Simulation summary

cubic ordered Cs$_{0.75}$K$_{0.25}$Cl (space group Pm$\bar{3}$m, #221); PET-OMAD-S (machine-learned potential); cell volume per atom: 39.0 Å³ per atom
VSe (space group P63/mmc); PBE (remark: not the ground state); cell volume per atom: 17.8 Å³ per atom; vs measured: volume = 16.59 Å³/atom (diffraction)
hexagonal Nb$_{2}$CSi (space group P$\bar{6}$m2, #187); r²SCAN; cell volume per atom: 13.9 Å³ per atom
MgZnO2 (space group R-3m), +0.75% biaxial strain in the (11-20) plane; rigid-ion Morse (force field); cell volume per atom: 9.4 Å³ per atom
cubic NaSbF$_{6}$ (space group Fm$\bar{3}$m, #225); LDA; cell volume per atom: 17.3 Å³ per atom; vs measured: volume = 17.13 Å³/atom (diffraction)
Al2PSb (space group P-4m2), +0.75% uniaxial strain along [001]; PBEsol; cell volume per atom: 24.5 Å³ per atom
rocksalt SnAs; PET-OMAD-S (machine-learned potential); cell volume per atom: 23.3 Å³ per atom
cubic CdCo$_{2}$Ge (space group Fm$\bar{3}$m, #225); r²SCAN; cell volume per atom: 13.4 Å³ per atom
rocksalt LiF, +1.5% uniaxial strain along [001]; PBE; cell volume per atom: 8.6 Å³ per atom; vs measured: unstrained LiF (Fm-3m): volume = 8.17 Å³/atom (diffraction)
antifluorite Na2Se (space group Fm-3m), at 0.5 GPa; LDA; cell volume per atom: 24.0 Å³ per atom; vs measured: Na2Se (Fm-3m) at ambient pressure: volume = 26.31 Å³/atom (diffraction)
fcc Pt; GFN1-xTB (tight binding); cell volume per atom: 17.3 Å³ per atom; vs measured: volume = 15.09 Å³/atom (diffraction)
B1 KI, at 2 GPa; PBEsol; cell volume per atom: 38.2 Å³ per atom; vs measured: KI (Fm-3m) at ambient pressure: volume = 44.09 Å³/atom (diffraction)